Simulation summary

Crystal; Space group; System; Theory; Remark; Highest zone-center phonon [cm-1]; experimental value
Sc2PN; P4/mmm; at 3 GPa; rVV10; without LO-TO splitting; 449; -
ZrMgNa2Se4; P2/m; biaxially strained by +1% in the (010) plane; DFT (PBEsol); without LO-TO splitting; 270; -
SnTiO4; I-4m2; biaxially strained by +3% in the (001) plane; DFT (PBEsol); without LO-TO splitting; 689; -
L21 InPd2Ti; -; -; DFT (PBEsol); without LO-TO splitting; 187; -
In2HgSrGe; I4mm; biaxially strained by -1.6% in the (110) plane; PET-MAD-S 1.6 (machine-learned potential); without LO-TO splitting; 188; -
Pt4Ti3; I4/mmm; +1.6% axial strain along [100] at fixed cross-section; HSE06 hybrid DFT; without LO-TO splitting; 281; -
YHBr2; P63/mmc; biaxially strained by +2.4% in the (0001) plane, cell otherwise fixed; r2SCAN+D3(BJ); without LO-TO splitting; 1019; -
ZnSr2Se2F2; P-4m2; lattice fixed to that of Sr2ZnTe2F2; r2SCAN meta-GGA; without LO-TO splitting; 266; -
AgPdLu2; P4/mmm; -; MACE-MPA-0 (machine-learned potential); without LO-TO splitting; 93; -
Sn2Ni3Au2; R-3m; -; DFT (PBEsol); without LO-TO splitting; 239; -
GaAu2; P63/mmc; -; AM05; without LO-TO splitting; 179; -
AlZn3; Pm-3m; -; DFT-LDA; without LO-TO splitting; 247; -
TiBa3S4O; R3m; -; r2SCAN meta-GGA; without LO-TO splitting; 777; -
SnPb4S4Se; R-3m; biaxially strained by +1% in the (0001) plane; GAM; without LO-TO splitting; 211; -
ZrLiKF6; P312; -; r2SCAN meta-GGA; without LO-TO splitting; 576; -
akimotoite (MgSiO3); R-3; +2.25% shear strain between [11-20] and [0001]; DFT (PBEsol); without LO-TO splitting; 784; unstrained MgSiO3 (R-3): highest zone-centre phonon 802 cm⁻¹ (powder, 293 K, Raman spectroscopy)